DFT results

## nickelblödite (Na2Ni(SO4)2·4H2O)
HSE06 results
electronic dielectric constant: 2.30
RI: 1.52
birefringence magnitude: 0.005
sub-gap reflectivity R: 0.042
electronic polarizability αe: 17.5 Å³ per formula unit
observed: refractive index 1.52 (powder, at 589 nm, middle principal value, grain immersion in white light)

## rutile SnO2 (P42/mnm), electrons
HSE06+SOC results
Seebeck coefficient (1e+18 cm⁻³ doping, 300 K): -306 uV/K
Seebeck coefficient (1e+19 cm⁻³ doping, 300 K): -130 uV/K
Seebeck coefficient (1e+20 cm⁻³ doping, 300 K): -33 uV/K

## SrLa2ZrO6 (R3), at 300 K
r2SCAN results
median phonon mean free path for heat conduction: 72 nm
median phonon group velocity (heat-carrying modes): 2.9 km/s
median relaxation time of heat-carrying phonons: 21 ps

## defect chalcopyrite ZnIn2Se4
r2SCAN+SOC results
Seebeck coefficient S (undoped, DOS scattering, 900 K): -777 uV/K